Computed values

PET-OMat-S (machine-learned potential) gives Li5PCl2 (R-3m) (pressure: 6 GPa) a volume of 15 Å³/atom.
PBEsol predicts that a free-standing 2D crystal of GeSe (germanium(II) selenide) (+0.8% equibiaxial in-plane strain) has an ionization energy of 4.4 eV.
MACE-MPA-0 (machine-learned potential) gives AlNiFeMn (F-43m) a shear modulus (Hill average) of 77.97 GPa, a Young's modulus (Hill average) of 200.7 GPa, an elastic constant C11 of 199.7 GPa, an elastic constant C12 of 135.9 GPa, an elastic constant C44 of 139.7 GPa and a Poisson's ratio (Hill average) of 0.287.
PBEsol gives SiO2 (silicon(IV) oxide) (P6_222) a volume of 14 Å³/atom. Measurements on SiO2 (P6222) find a volume of 13.23 Å³/atom (diffraction).
MACE-MPA-0 (machine-learned potential) predicts that Ni6VNb (C2/m) has a shear modulus (Hill average) of 98.13 GPa, a Young's modulus (Hill average) of 255.4 GPa, a Poisson's ratio (Hill average) of 0.301, a longitudinal speed of sound in a polycrystal of 6.338 km/s, a transverse speed of sound in a polycrystal of 3.381 km/s and an elastic Debye temperature of 491.2 K.
PBE predicts that ordered AlAs0.5Sb0.5 (P-4m2) has a hole mass (harmonic mean over directions) of 0.188 m_e, a shear modulus (Hill average) of 33.17 GPa, a Young's modulus (Hill average) of 83.40 GPa, an elastic constant C11 of 108.1 GPa and an elastic constant C12 of 22.62 GPa.
PBEsol predicts that Be (P63/mmc) (+1.6% biaxial strain in the (0001) plane) has a strain normal to the (0001) plane of -0.048 %.
LDA gives ordered SnS0.5Te0.5 (Pm) (same cell size and shape as Ge2STe) (remark: doubtful) a mean Fermi velocity of 4.524 10⁵ m/s.
SCAN gives AlTlPAs (R3m) a hole mass (harmonic mean over directions) of 0.089 m_e.
PET-MAD-S 1.6 (machine-learned potential) gives PbTaSe2 (P-6m2) a volume of 25 Å³/atom. Measurements on it find a volume of 23.96 Å³/atom (diffraction).
r2SCAN gives Ge5As3 (Pm-3m) a computed band gap of 0.0 eV.
PBEsol predicts that Cd5Se4Te (I-4m2) has a formation energy of -0.5 eV/atom.
PBE gives ordered CdSe0.5S0.5 (Pmn2_1) (remark: without LO-TO splitting) a highest zone-center phonon frequency of 262 cm-1.
r2SCAN+rVV10 predicts that ordered PbS0.5Se0.5 (Amm2) (remark: doubtful) has a mean electron effective mass of 0.23 m_e.
r2SCAN gives h-ScN (P63/mmc) a volume of 13 Å³/atom. Experiment gives ScN (Fm-3m) a volume of 11.39 Å³/atom (diffraction).
PBE0@PBE gives a free-standing 2D crystal of PtZrSn2S4Se4 an ionization energy of 6.8 eV.
LDA predicts that NiCo4Ge (P-6m2) has a net magnetic moment of 0.8 μB/atom.
PBE predicts that a sheet of CoNbS4 (+1% uniaxial strain along a shortest lattice vector) has an electron affinity of 5.2 eV.
PBEsol predicts that In2PN (P3m1) (pressure: 2 GPa) has a volume of 20 Å³/atom.
r2SCAN predicts that Ir3Nb (Pm-3m) has a density of states within about 0.2 eV of the Fermi level of 0.344 states/eV per atom, a mean Fermi velocity of 6.560 10⁵ m/s, a shear modulus (Hill average) of 219.4 GPa, a Young's modulus (Hill average) of 541.4 GPa, an elastic constant C11 of 560.4 GPa and an elastic constant C12 of 227.8 GPa.
LDA gives AuBr (aurous bromide) (Fm-3m) a density of states within about 0.2 eV of the Fermi level of 0.474 states/eV per atom, a mean Fermi velocity of 5.463 10⁵ m/s, a shear modulus (Hill average) of 3.81 GPa, a Young's modulus (Hill average) of 11.26 GPa, an elastic constant C11 of 84.76 GPa and an elastic constant C12 of 76.73 GPa.
GFN1-xTB (tight binding) gives AlB5N6 (Cm) ((001) biaxial strain, ε_∥ = +2.4%, ε_⊥ = 0) a mean electron effective mass of 1.63 m_e.
LDA gives TiSnPb2O6 (P2_1/c) (+1.5% equibiaxial strain in (001)) a mean electron effective mass of 0.53 m_e.
PBEsol predicts that VTaTi2S8 (Cmm2) (+1% equibiaxial strain in (100)) has a lattice constant a of 8.185 Å, a lattice constant b of 8.352 Å, a lattice constant c of 6.666 Å, a density of 4.257 g/cm³, a mean distance to the nearest neighbour of 2.341 Å and a shortest distance from V to its first shell of neighbours of 2.289 Å.
PBE predicts that CoNiGeSi (Pmc21) has a longest distance from Ni to its first shell of neighbours of 2.800 Å.
LDA gives trigonal tellurium (P3_121) (pressure: 8 GPa) (remark: doubtful) a lowest optical phonon at the zone centre (negative if imaginary) of -30.89 cm⁻¹.
revPBE predicts that RuCoAl2 (P4/mmm) has a formation energy of -0.6 eV/atom.
PBE gives cubic perovskite lead metastannate a formation energy of -1.3 eV/atom.
PET-OMat-S (machine-learned potential) gives Al8ZrCa (C2/m) a shear modulus (Hill average) of 31.09 GPa, a Young's modulus (Hill average) of 80.54 GPa, a Poisson's ratio (Hill average) of 0.295, a longitudinal speed of sound in a polycrystal of 5.981 km/s, a transverse speed of sound in a polycrystal of 3.225 km/s and an elastic Debye temperature of 399.7 K.
r2SCAN+rVV10 gives AlGaO3 (Cc) (remark: doubtful: it includes the strain energy of another functional's geometry) a formation energy of -2.7 eV/atom.
PBEsol gives GeZr2O6 (C222) a mean electron effective mass of 0.68 m_e.
PBE gives Zr2Ni4Si4Ge (Ibam) a volume of 14 Å³/atom.